PbGeBr₄ [#5]
functional: rVV10
average volume per atom: 33.0 Å³ per atom

vacancy-ordered double perovskite Cs2PtBr6 [Fm-3m]
functional: r2SCAN meta-GGA
average volume per atom: 35.0 Å³ per atom

Al₅RuCuCo₂Pt [#8], +3% uniaxial strain along [010]
functional: DFT (PBEsol)
average volume per atom: 14.0 Å³ per atom

Gd₃SbO₃ [#12]
functional: r2SCAN meta-GGA
remark: not the ground state
average volume per atom: 19.3 Å³ per atom
lab value: volume = 19.30 Å³/atom (293 K, diffraction)

potassium mercury phosphide K₄HgP₂ [#166], -0.5% biaxial strain in the (11-20) plane
functional: r2SCAN meta-GGA
average volume per atom: 35.5 Å³ per atom
lab value: unstrained K4HgP2 (R-3m): volume = 35.78 Å³/atom (diffraction)

Hf2PdSb3 [P-4m2]
functional: BLYP
average volume per atom: 23.9 Å³ per atom

Rb2SBr4 [I4/mmm]
functional: r2SCAN meta-GGA
average volume per atom: 37.8 Å³ per atom

intermetallic Zr₃W₂ [#139], +1.6% uniaxial strain along [001]
functional: HSE03
average volume per atom: 20.0 Å³ per atom

intermetallic MnAu₃Ga [#11], spins alternating (010) planes
functional: HSE06 hybrid DFT
average volume per atom: 16.9 Å³ per atom

Ag₂BeSiTe₃S [#1]
functional: rSCAN
average volume per atom: 25.6 Å³ per atom

Zr₂Si₂CGe₃ [#35]
functional: SOGGA
average volume per atom: 18.1 Å³ per atom

CaRuO4 [I41/amd], -3% biaxial strain in the (001) plane
functional: DFT (PBEsol)
average volume per atom: 14.0 Å³ per atom

Al₃PO₇ [#160]
functional: DFT (PBEsol)
average volume per atom: 10.2 Å³ per atom

intermetallic YCdAl [#194]
functional: BEEF-vdW
average volume per atom: 23.1 Å³ per atom

intermetallic Au₃Cu₇ [#12], +2.4% uniaxial strain along [100]
functional: r2SCAN meta-GGA
average volume per atom: 13.4 Å³ per atom

C₆H₂₂Br₄N₂Sn [#2], at 3 GPa
functional: rVV10
average volume per atom: 10.0 Å³ per atom